Computed values

| Compound | Space group | Case | experiment | Theory | Remark | Result |
|---|---|---|---|---|---|---|
| tetragonal HfZnAl2 | I4/mmm, no. 139 | - | - | r²SCAN | - | ρ 7.231 g cm⁻³; mean NN distance 2.772 Å; unit-cell edge length a 3.920 Å; lattice constant c 8.901 Å; mean Hf-site bond distance (CN = 12) 2.901 Å |
| TiCuB | Cmcm | - | - | MACE-MPA-0 (machine-learned potential) | - | incompressibility 168 GPa |
| monoclinic BaAuBSe3 | C2/m, no. 12 | external pressure of 6 GPa | - | GGA-PBEsol | without LO-TO splitting | highest optical phonon frequency at Γ 767 cm^-1 |
| monoclinic In3AlS6 | Cm, no. 8 | external pressure of 6 GPa | - | r²SCAN+D3(BJ) | - | mean atomic volume 20.1 Å³/atom |
| rhombohedral TeS2 | R-3m, no. 166 | (0001)-plane biaxial strain: -2% | - | DD-PBE0 | doubtful: the step to a band edge, which was taken from another method's bands, may not hold here | calculated band-gap energy 0.77 eV |
| tetragonal RbIn4I5 | I4/m, no. 87 | +2.25% equibiaxial strain in (001), other strain components zero | - | PET-OMAD-S (machine-learned potential) | without LO-TO splitting | highest optical phonon frequency at Γ 114 cm^-1 |
| ullmannite-type IrBiTe | - | - | - | r²SCAN | - | calculated band-gap energy 0.64 eV |
| monoclinic Cu2Ga2STe3 | C2, no. 5 | (001)-plane biaxial strain: +1% | - | r²SCAN | - | energy difference ΔE with respect to the unstrained lattice 1.541 meV per atom; mean biaxial stress (tension positive) 0.978 GPa |
| SrMgZnGa2 | I-4m2 | +0.75% biaxial strain in the (110) plane | - | rev-vdW-DF2 | - | near-Fermi-level density of states (DOS, window half-width ≈ 0.2 eV) 0.439 states/eV per atom; energy difference ΔE with respect to the unstrained lattice 0.670 meV per atom; mean biaxial stress (tension positive) 0.691 GPa |
| orthorhombic BaCa2O3 | Immm, no. 71 | - | - | HSE06 | - | mean atomic volume 16.3 Å³/atom |
| Mg3Cu6AlGa2 | C2/m | - | - | r²SCAN | - | mean atomic volume 13.9 Å³/atom |
| H4NF-III | - | - | - | AM05 | - | calculated band-gap energy 6.74 eV |
| tetragonal Nb2Pb | I4/mmm, no. 139 | - | - | PET-OMat-S (machine-learned potential) | without LO-TO splitting | highest optical phonon frequency at Γ 203 cm^-1 |
| orthorhombic Sn4Ge3Si3 | Imm2, no. 44 | - | - | MACE-MPA-0 (machine-learned potential) | - | θ_D from elastic constants 237.1 K |
| cubic VPd7 | Fm-3m, no. 225 | - | - | r²SCAN | - | total magnetic moment per atom 0.17 μB/atom |
| orthorhombic Be2ZnSSe2 | Cmc21, no. 36 | - | - | r²SCAN | - | calculated band-gap energy 3.66 eV |
| tetragonal V4NbC4 | I4/m, no. 87 | - | - | r²SCAN | - | unit-cell edge length a 6.726 Å; lattice constant c 4.111 Å; ρ 6.156 g cm⁻³; mean NN distance 1.983 Å |
| C49-TiSi2 | - | (100)-plane biaxial strain: -2% | unstrained TiSi2 (Fddd): volume = 14.14 Å³/atom (diffraction) | AM05 | - | mean atomic volume 13.4 Å³/atom |
| zinc-blende HgS | - | (001)-plane biaxial strain: +1% | - | Stillinger-Weber (force field) | - | minimum optical phonon frequency ω_min at the Γ point (imaginary modes negative) 345.8 cm^-1 |
| HgMg4S5 | I-4m2 | - | - | HSE06 | without LO-TO splitting | highest optical phonon frequency at Γ 405 cm^-1 |
| cubic SrTiO3 | Pm-3m, no. 221 | applied [110]–[001] shear of +1.12% | unstrained SrTiO3 (Pm-3m): smallest direct gap = 3.85 eV (spectroscopic ellipsometry at room temperature) | HSE06 | - | calculated smallest direct gap 3.643 eV |
| CdPdAu6 | I4/mmm | - | - | HSE06 | without LO-TO splitting | highest optical phonon frequency at Γ 152 cm^-1 |
| tetragonal Ti2SiPTe2 | P-4m2, no. 115 | - | - | SCAN | doubtful: it includes the strain energy of another functional's geometry | enthalpy of formation -0.75 eV/atom |
| orthorhombic AuAlS2 | Pccm, no. 49 | - | - | r²SCAN+rVV10+SOC | - | CBM effective mass 0.31 m_0 |
| rock-salt SnSe | Fm-3m, no. 225 | -1.5% uniaxial strain parallel to [111] | unstrained SnSe (Fm-3m): volume = 27.27 Å³/atom (diffraction) | r²SCAN | - | mean atomic volume 27.1 Å³/atom |
| tetragonal Mg4RhNi | I422, no. 97 | - | - | r²SCAN+rVV10 | - | direction-averaged ω_p 5.701 eV; Drude ħω_p (ab-plane component) 6.213 eV; c-axis unscreened plasma energy 4.507 eV; orientationally averaged ρλ figure of merit 11.99 10⁻¹⁶ Ω m²; bulk resistivity × MFP, basal plane 10.21 10⁻¹⁶ Ω m²; bulk resistivity × MFP, c direction 18.40 10⁻¹⁶ Ω m² |
| tetragonal Au2BrI | P-421m, no. 113 | - | - | evGW0@r²SCAN | - | calculated smallest direct gap 2.721 eV |
| orthorhombic Ga6PSb5 | Pmm2, no. 25 | - | - | HSE06 | - | calculated band-gap energy 0.64 eV |
| tetragonal Mg2RhAu4 | I4/mmm, no. 139 | - | - | TM | - | near-Fermi-level density of states (DOS, window half-width ≈ 0.2 eV) 0.339 states/eV per atom |
| WAlO4 | C2/m | +1% biaxial strain in the (010) plane, other dimensions held | - | r²SCAN | without LO-TO splitting | highest optical phonon frequency at Γ 867 cm^-1 |
| tetragonal Li2Ca4PNSe2 | I4/mmm, no. 139 | - | - | r²SCAN+D3(BJ)-ATM | - | orientationally averaged effective hole mass (harmonic average) 0.435 m_0; maximum zone-centre phonon frequency ω_max of the modelled cell 720.1 cm^-1 |
| VNb2CN2 | Amm2 | - | - | HSE12s+SOC | - | near-Fermi-level density of states (DOS, window half-width ≈ 0.2 eV) 0.349 states/eV per atom |